Computed values

- NaAg$_2$AlF$_6$ (Fm$\bar{3}$m, No. 225), P = 3 GPa: DFT (PBEsol) direction-averaged hole mass m$_h$ (harmonic mean) 3.201 m₀
- Ti7Bi (I4/mmm): TASK density of states N(E) averaged over approximately E$_F$ ± 0.2 eV 0.995 states/eV per atom
- InGa$_3$NSb$_3$ (P3m1, No. 156): HSE06 hybrid DFT calculated E$_g$ 0.00 eV
- InB$_4$N$_5$ (I$\bar{4}$, No. 82): GFN1-xTB (tight binding) minimum optical phonon frequency ω$_{min}$ at the Γ point (imaginary modes negative) 231.0 1/cm
- ScPtAuAl (F$\bar{4}$3m, No. 216): r²SCAN+D3(BJ)-ATM calculated E$_g$ 0.00 eV
- Cu$_7$In (Fm$\bar{3}$m, No. 225): GFN1-xTB (tight binding) (remark: without LO-TO splitting) highest optical phonon frequency at Γ 197 1/cm
- Zn$_2$GeVAs$_4$ (I$\bar{4}$2m, No. 121): r2SCAN meta-GGA (remark: not the ground state) volume per atom 22.4 A^3/atom
- BaCo$_4$O$_7$ (P6$_3$/m, No. 176): SevenNet-0 (machine-learned potential) (remark: not the ground state) minimum optical phonon frequency ω$_{min}$ at the Γ point (imaginary modes negative) -66.57 1/cm
- ordered In$_{2.5}$Ga$_{0.5}$S$_4$ (I$\bar{4}$, No. 82): MACE-MPA-0 (machine-learned potential) volume per atom 24.7 A^3/atom
- Y$_8$Fe (P$\bar{6}$2m, No. 189): PBEsol+DMFT largest local d moment surviving at long times in the paramagnet 0.767 μB, max. instantaneous d moment 1.886 μB, mass enhancement m*/m 1.250
- Pd6Mg2B (Fm-3m): MACE-MPA-0 (machine-learned potential) arithmetic mean of the Voigt and Reuss shear moduli 48.78 GPa, modulus of elasticity (Hill average) 129.8 GPa, C$_{11}$ 180.8 GPa, C$_{12}$ 101.6 GPa, C$_{44}$ 56.07 GPa, Voigt-Reuss-Hill Poisson ratio ν$_{VRH}$ 0.331
- SbGa3N2As2 (Cm), at 3 GPa: DFT (PBEsol) volume per atom 17.5 A^3/atom
- ordered NaZn$_{0.5}$Cd$_{0.5}$As (P$\bar{4}$m2, No. 115): PET-OMat-S (machine-learned potential) formation energy per atom -0.36 eV atom⁻¹
- Pb$_4$Sn$_3$S$_7$ (Imm2, No. 44): SCAN (remark: doubtful: it includes the strain energy of another functional's geometry) formation energy per atom -0.49 eV atom⁻¹
- ordered Ba$_{0.5}$Ca$_{1.5}$Rh$_3$Cu (R3m, No. 160), at the lattice parameters of BaCa$_3$Pt$_6$Cu$_2$: r2SCAN meta-GGA average nearest-neighbor distance 2.776 angstrom, ⟨d$_{NN}$⟩ (Rh site, 12-fold coordination) 2.945 angstrom
- ZrPd5Ga (P4/mmm), -2% uniaxial strain along [001]: r²SCAN+SOC density of states N(E) averaged over approximately E$_F$ ± 0.2 eV 0.164 states/eV per atom, stress along the uniaxial loading direction (positive for tension) -2.607 GPa
- BiTe (Fm-3m): PET-OMat-S (machine-learned potential) volume per atom 34.2 A^3/atom [expt.: volume = 33.85 Å³/atom (diffraction)]
- ordered Zn$_{0.75}$Hg$_{0.25}$S$_{0.25}$Se$_{0.75}$ (Pm, No. 6): PET-OMAD-S (machine-learned potential) arithmetic mean of the Voigt and Reuss shear moduli 23.93 GPa, modulus of elasticity (Hill average) 63.48 GPa, Voigt-Reuss-Hill Poisson ratio ν$_{VRH}$ 0.327, longitudinal sound speed in the polycrystalline material 3.931 km/s, transverse sound velocity v$_t$ of the polycrystalline aggregate 1.995 km/s, Debye temperature from elastic constants 234.2 K
- InSe (C2/m), -0.5% biaxial strain in the (100) plane: r²SCAN+D3(BJ) (remark: doubtful: it relaxed to a cell whose proportions differ from the given one's by over 8%) calculated lowest direct band-gap energy E$_{dir}$ 1.642 eV [expt.: unstrained InSe (layered): smallest direct gap = 1.42 eV (optical)]
- Pb2HgSnTeSe3 (Pm), at 3 GPa: r2SCAN meta-GGA largest Te–ligand distance in the first coordination shell 3.282 angstrom, volume change -6.315 %
- 15R-ZnS (R3m, No. 160), +1.5% (0001) biaxial strain: DFT (PBEsol) CBM effective mass 0.17 m₀ [expt.: unstrained ZnS (hexagonal (C6v)): electron mass = 0.28 m_e (single crystal)]
- ordered In$_{0.5}$Al$_{0.5}$As (P3m1, No. 156): r2SCAN meta-GGA calculated E$_g$ 1.08 eV
- ordered In$_{0.25}$Al$_{0.75}$Sb$_{0.25}$As$_{0.75}$ (P3m1, No. 156): DFT (PBEsol) bulk modulus 62 GPa
- Ta$_2$Co$_2$Al (P4/mbm, No. 127), -1.5% (001) biaxial strain: PET-OMat-S (machine-learned potential) energy difference ΔE with respect to the unstrained lattice 4.128 meV per atom, ⟨σ$_∥$⟩ (tension positive) -2.966 GPa